First-principles data

r²SCAN predicts that trigonal NbWMn4 (space group No. 164) has a bulk modulus B_0 of 292 GPa.
MACE-MPA-0 (machine-learned potential) gives orthorhombic TiNb5NiPt (space group No. 25) (+1.5% biaxial strain in the (100) plane) a strain energy E_s of 8.144 meV atom⁻¹ and a mean in-plane stress (negative in compression) of 5.025 GPa.
DFT-LDA predicts that orthorhombic Pd2Pt4Ge3 (space group No. 38) has an electronic density of states near the Fermi level (within about 0.2 eV) of 0.237 states/eV per atom.
MEAM (force field) gives Rh (space group Fm-3m) a mean atomic volume of 13.7 Å^3/atom. Experiment gives it a volume of 13.75 Å³/atom (diffraction).
SOGGA11 predicts that rhombohedral Mn2Ni3 (space group No. 166) (-1.2% biaxial strain in the (10-10) plane) (remark: doubtful: the run may have ended in a false, metastable or unconverged electronic or spin state) has a magnetic moment per atom of 0.00 μ_B/atom.
MACE-MPA-0 (machine-learned potential) gives Nb6MoRu (space group Pmmm) a heat of formation of -0.15 eV/atom.
r²SCAN+rVV10 predicts that triclinic C14H12N2O4 (space group No. 2) (-0.8% biaxial strain in the (001) plane) (remark: doubtful: the cell may not be fully relaxed) has an average electron effective mass of 3.10 m0.
GGA-PBEsol predicts that trigonal MnSnCl6 (space group No. 149) (remark: not the ground state) has an elastic stiffness c44 of 20.24 GPa, a largest single-site spin moment (m_max) of 4.337 Bohr magnetons, a Voigt-Reuss-Hill Poisson ratio ν_VRH of 0.282, a v_L (polycrystal) of 4.184 km s⁻¹, an aggregate shear-wave velocity V_S of 2.306 km s⁻¹ and a Debye temperature derived from elastic moduli of 269.8 K.
r²SCAN predicts that tetragonal ZrSnSe2S2 (space group No. 81) (+0.8% biaxial strain in the (110) plane) has a mean atomic volume of 31.6 Å^3/atom.
GGA-PBEsol gives B2 CoFe (space group No. 221) a mean atomic volume of 11.1 Å^3/atom. Measurements on it find a volume of 11.66 Å³/atom (diffraction).
BLYP predicts that tetragonal FePd2Ni (space group No. 139) has a magnetic moment per atom of 1.11 μ_B/atom.
vdW-DF-C09 gives triclinic Zr2CrWTa4C8 (space group No. 2) a magnetic moment per atom of 0.11 μ_B/atom.
GGA-PBEsol gives monoclinic Pb2Sn2MgCdS6 (space group No. 5) (remark: doubtful: the gap is so narrow that the bands may be inverted) a hole effective mass (harmonic mean over directions) of 0.217 m0.
rev-vdW-DF2 gives trigonal Ge2In2S5 (space group No. 164) (remark: doubtful) an average electron effective mass of 0.29 m0.
SOGGA gives cubic Cs2RbLaF6 (space group No. 225) a heat of formation of -3.22 eV/atom.
HSE gives orthorhombic Zr3AlN (space group No. 63) (+0.8% biaxial strain in the (010) plane) a mean atomic volume of 17.5 Å^3/atom.